DFT results

When TaCo3 (Pm-3m) is measured, the volume is 12.36 Å³/atom (diffraction). We ran rev-vdW-DF2 on gamma′-TaCo3 and found that its cell volume per atom is 11.8 A^3/atom.
When NiAg4 [I4/m, tetragonal] is calculated with PBEsol, the c33 is 155.8 GPa, the c44 is 62.04 GPa, the highest phonon frequency at q = 0 for the cell used in the calculation is 193.5 cm-1, the Voigt-Reuss-Hill Poisson ratio ν_VRH is 0.373, the vL (polycrystal) is 4.175 km/s and the aggregate shear-wave velocity VS is 1.879 km/s.